## Li4Cd2SnGeO8 [Pm]
HSEsol results
volume: 11.9 A^3/atom

## Pb10Ir6O27 [R3m, No. 160]
r2SCAN meta-GGA results
volume: 13.4 A^3/atom

## Ti12GeW2O32 [C2, No. 5]
r²SCAN+rVV10 results
volume: 10.4 A^3/atom

## K3Mo2O8 [C2/m, No. 12]
r²SCAN+U results
volume: 17.2 A^3/atom

## Pd3AuNb2Te12 [C2/m, No. 12]
r²SCAN+rVV10 results
volume: 27.1 A^3/atom

## Ni7PdSi8 [P-1, No. 2]
r2SCAN meta-GGA results
volume: 12.3 A^3/atom

## Li2Sr3B26 [Pbam, No. 55]
r2SCAN meta-GGA results
volume: 9.8 A^3/atom

## CuGe7V16O48 [P-1, No. 2]
r²SCAN+U results
volume: 10.4 A^3/atom

## K2ZnZrSe3S [Cm]
r2SCAN meta-GGA results
volume: 25.8 A^3/atom

## BaSr2GeI2 [C2/m, No. 12]
r²SCAN+rVV10 results
volume: 40.2 A^3/atom

## Na2NiAl10O17 [R3m, No. 160]
r2SCAN meta-GGA results
volume: 10.2 A^3/atom

## InSiO3 [C2/c, No. 15]
r²SCANh results
volume: 12.7 A^3/atom

## As7Cl3 [P-3]
r²SCAN+rVV10 results
volume: 26.9 A^3/atom

## Cs2PdTe2 [C2/m, No. 12]
HSEsol results
volume: 36.9 A^3/atom

## BaMg27B48 [P-62m, No. 189]
r2SCAN meta-GGA results
volume: 11.2 A^3/atom

## α-GaO(OH) [Pnma]
HSEsol results
volume: 8.0 A^3/atom
measured: volume 8.22 Å³/atom (293 K, diffraction)

## orthorhombic SrSnO3 [Pnma]
r2SCAN meta-GGA results
volume: 13.2 A^3/atom
measured: volume 13.13 Å³/atom (diffraction)

## Cs2BaZn4Ga4Sb8O32 [P-4]
r2SCAN meta-GGA results
volume: 12.9 A^3/atom

## Sc2GeS4 [Fd-3m]
r2SCAN meta-GGA results
volume: 22.5 A^3/atom

## Be5Te4Se [I-4, No. 82]
HSEsol results
volume: 20.8 A^3/atom

## Sc2Zr2RhIn [P4/mmm, No. 123]
r2SCAN meta-GGA results
volume: 20.6 A^3/atom

## K2WO(O2)F4 [Cmc2_1, No. 36]
r²SCAN+rVV10 results
volume: 15.3 A^3/atom

## PtCu2Be9 [P-4m2]
r2SCAN meta-GGA results
volume: 9.0 A^3/atom

## Cs3Sn2Cl7 [I4/mmm, No. 139]
r²SCAN+rVV10 results
volume: 35.6 A^3/atom